{"compound": "Mg2SiO4", "space_group": "Fd-3m", "system": "-3.6% biaxial strain in the (001) plane", "method": "r²SCAN", "remark": "without LO-TO splitting", "maximum zone-center phonon frequency (no LO-TO splitting) [cm^-1]": 883, "observed": "unstrained Mg2SiO4 (Fd-3m): highest zone-centre phonon = 834 cm⁻¹ (Raman)"}
{"compound": "Al3SbAs2", "space_group": "I-4m2", "method": "PET-OMat-S (machine-learned potential)", "remark": "without LO-TO splitting", "maximum zone-center phonon frequency (no LO-TO splitting) [cm^-1]": 360}
{"compound": "In2GaAlSb3As", "space_group": "P1", "system": "+2% biaxial strain in the (001) plane, other dimensions held", "method": "PET-MAD-S 1.6 (machine-learned potential)", "remark": "without LO-TO splitting", "maximum zone-center phonon frequency (no LO-TO splitting) [cm^-1]": 306}
{"compound": "ordered Cs0.5K0.5HI2", "space_group": "I422", "system": "pressure: 2 GPa", "method": "CHGNet 0.3.0 (machine-learned potential)", "remark": "without LO-TO splitting", "maximum zone-center phonon frequency (no LO-TO splitting) [cm^-1]": 315}
{"compound": "rock-salt InN", "space_group": "Fm-3m", "system": "-3% uniaxial strain along [110]", "method": "SevenNet-l3i5 (machine-learned potential)", "remark": "without LO-TO splitting", "maximum zone-center phonon frequency (no LO-TO splitting) [cm^-1]": 315, "observed": "InN (F-43m): highest zone-centre phonon = 457 cm⁻¹ (film, Raman scattering)"}
{"compound": "GeTe", "space_group": "Cmcm", "method": "vdW-DF-C09", "remark": "doubtful: it relaxed to a cell whose proportions differ from the given one's by over 8%; without LO-TO splitting", "maximum zone-center phonon frequency (no LO-TO splitting) [cm^-1]": 267, "observed": "GeTe (rhombohedral, R3m): highest zone-centre phonon = 123 cm⁻¹ (A1 mode, Raman)"}
{"compound": "Sr2ScRuO6", "space_group": "Fm-3m", "method": "HSE06", "remark": "not the ground state; without LO-TO splitting", "maximum zone-center phonon frequency (no LO-TO splitting) [cm^-1]": 849}
{"compound": "ordered V3W0.5Mo0.5", "space_group": "Amm2", "method": "PBEsol", "remark": "without LO-TO splitting", "maximum zone-center phonon frequency (no LO-TO splitting) [cm^-1]": 291}
{"compound": "LaAl", "space_group": "Pm-3m", "system": "using the YAl cell parameters", "method": "vdW-DF-C09", "remark": "without LO-TO splitting", "maximum zone-center phonon frequency (no LO-TO splitting) [cm^-1]": 255}
{"compound": "CV2", "space_group": "P-3m1", "system": "+3% axial strain along [0001] at fixed cross-section", "method": "HSE12", "remark": "without LO-TO splitting", "maximum zone-center phonon frequency (no LO-TO splitting) [cm^-1]": 691}
{"compound": "SnTeH2", "space_group": "R-3m", "method": "r2SCAN+rVV10", "remark": "without LO-TO splitting", "maximum zone-center phonon frequency (no LO-TO splitting) [cm^-1]": 1119}
{"compound": "In4NAs2Sb", "space_group": "R3m", "method": "PET-OMAD-S (machine-learned potential)", "remark": "without LO-TO splitting", "maximum zone-center phonon frequency (no LO-TO splitting) [cm^-1]": 495}
{"compound": "Rb3TeF", "space_group": "Pm-3m", "system": "(001) in-plane biaxial strain of +3%, no out-of-plane cell relaxation", "method": "PBEsol", "remark": "without LO-TO splitting", "maximum zone-center phonon frequency (no LO-TO splitting) [cm^-1]": 188}
{"compound": "La2FeZnO6", "space_group": "R-3", "system": "pressure: 10 GPa", "method": "CHGNet 0.3.0 (machine-learned potential)", "remark": "without LO-TO splitting", "maximum zone-center phonon frequency (no LO-TO splitting) [cm^-1]": 656}
{"compound": "Y2AgO2", "space_group": "I4/mmm", "method": "r²SCAN", "remark": "without LO-TO splitting", "maximum zone-center phonon frequency (no LO-TO splitting) [cm^-1]": 525}
{"compound": "ordered Mg0.2Cd0.8S", "space_group": "R3m", "system": "-1.2% equibiaxial strain in (11-20)", "method": "PET-MAD-S 1.6 (machine-learned potential)", "remark": "without LO-TO splitting", "maximum zone-center phonon frequency (no LO-TO splitting) [cm^-1]": 381}